Calculated properties

When AlNTi$_2$ (#194) is calculated with r2SCAN+D3, the longitudinal speed of sound is 8.96 km/s, the transverse speed of sound is 5.54 km/s and the Debye temperature is 776 K. Experiment gives it a longitudinal speed of sound of 8.553 km/s (polycrystal, resonant ultrasound spectroscopy), a transverse speed of sound of 5.1 km/s (polycrystal, ultrasonic pulse echo) and a Debye temperature of 692 K (211 MAX phase, calorimetric).
We ran DFT (LDA) on AlCNb$_2$ MAX phase and found that its longitudinal speed of sound is 7.35 km/s, its transverse speed of sound is 4.34 km/s and its Debye temperature is 591 K. As measured, it has a longitudinal speed of sound of 7.125 km/s (polycrystal, ultrasonic speeds of sound), a transverse speed of sound of 4.306 km/s (polycrystal, ultrasonic speeds of sound) and a Debye temperature of 540 K (211 MAX phase, calorimetric).
We ran revPBE+D3 on A15 Cr$_3$Ir and found that its longitudinal speed of sound is 5.81 km/s, its transverse speed of sound is 3.17 km/s and its Debye temperature is 454 K. In the lab, it shows a Debye temperature of 449 K (A15).
We ran MS2 on chalcopyrite copper indium telluride and found that its longitudinal speed of sound is 3.61 km/s, its transverse speed of sound is 1.87 km/s and its Debye temperature is 200 K. When it is measured, the longitudinal speed of sound is 3.516 km/s (polycrystal, 295 K, ultrasonic pulse-echo), the transverse speed of sound is 1.853 km/s (polycrystal, 295 K, ultrasonic pulse-echo) and the Debye temperature is 191.4 K (T to 0 K limit).
When monoclinic gallium telluride is calculated with vdW-DF-cx, the longitudinal speed of sound is 2.85 km/s, the transverse speed of sound is 1.67 km/s and the Debye temperature is 169 K. In experiments on it, the Debye temperature is 158 K (monoclinic).
When 1T-chromium ditelluride is calculated with vdW-DF2, the longitudinal speed of sound is 2.74 km/s, the transverse speed of sound is 1.39 km/s and the Debye temperature is 142 K.
When rhombohedral samarium is calculated with vdW-DF-cx, the longitudinal speed of sound is 3.03 km/s, the transverse speed of sound is 1.76 km/s and the Debye temperature is 183 K. Experimentally, it has a longitudinal speed of sound of 2.875 km/s (293 K), a transverse speed of sound of 1.64 km/s and a Debye temperature of 169 K (compiled low-temperature limit).
When sodium iodide (NaI) (#225) is calculated with r2SCAN+D3, the longitudinal speed of sound is 2.97 km/s, the transverse speed of sound is 1.71 km/s and the Debye temperature is 175 K. In the lab, it shows a longitudinal speed of sound of 2.72 km/s (298 K), a transverse speed of sound of 1.518 km/s (NaCl structure, polycrystal, derived from elastic constants and density, VRH average) and a Debye temperature of 165 K (calorimetric).